Calculated properties

Task: estimate the DFT (LDA) result for CoNi2Si6 (Immm).
Answer: volume 12 Å³/atom

Q: What does AM05 give for the Cd3SSeTe (0 1 0) surface (Cm) (6.5-Å-thick slab)?
A: The surface energy is 0.3 J/m2.

Task: estimate the DFT (LDA) result for a neutral Mg vacancy in MgPbI4 (P-3m1) (24-atom cell) (remark: doubtful: the moment doesn't fit the electron count, so bands are partly filled on this k-mesh).
Answer: net spin moment of the cell 1.788 μB and largest spin moment on one atom 0.250 μB

Q: What does DFT-PBEsol give for S_i^{×} in MnS (R-3m) (simulation box of 28 atoms)?
A: The net spin moment of the cell is 0.001 μB and the largest spin moment on one atom is 3.960 μB.

Task: estimate the DFT-r2SCAN result for Ag_Cd in Nb2Cd3P4 (P-43m) (1 of 12 replaced).
Answer: density of states within about 0.4 eV of the Fermi level 0.547 states/eV per atom

Q: What does optB88-vdW give for the YHg (1 1 0) surface (Pm-3m) (15.6-Å-thick slab) (remark: doubtful: it includes the strain energy of another functional's geometry)?
A: The surface energy is 1.1 J/m2.

Q: What does DFT-r2SCAN give for ordered In0.75Al0.25Te (Cmcm)?
A: The volume is 33 Å³/atom.

Task: estimate the PBE+D3(BJ) result for Vac_In^{×} (site 1 of 6) in ordered InSe0.5S0.5 (Cm) (simulation box of 36 atoms).
Answer: mean outward shift of the defect site's first shell of neighbours -0.415 Å and largest shift of a host atom 1.513 Å

Task: estimate the DFT-PBEsol result for H_O (next to 1 Ru and 1 Ti) in Ba2TiRuO6 (P4/mmm) (with 8.33% hydrogen).
Answer: density of states within about 0.4 eV of the Fermi level 0.332 states/eV per atom, spin polarisation near the Fermi level -0.95 %, net spin moment of the cell 0.726 μB and largest spin moment on one atom 0.281 μB

As measured, bulk Ta (Im-3m) has a band gap of 0 eV (a metal, no gap).
Task: estimate the DFT-PBE result for the bcc Ta (1 1 0) surface (18.6-Å-thick slab).
Answer: calculated band gap 0.0 eV

Task: estimate the rev-vdW-DF2 result for a two-dimensional (2D) nanosheet of ZrSn2Se6 (C2/m) (2 layers thick).
Answer: electron affinity 5.8 eV

Q: What does DFT-PBE give for LaAgAl3 (I4mm)?
A: The density of states within about 0.4 eV of the Fermi level is 0.317 states/eV per atom.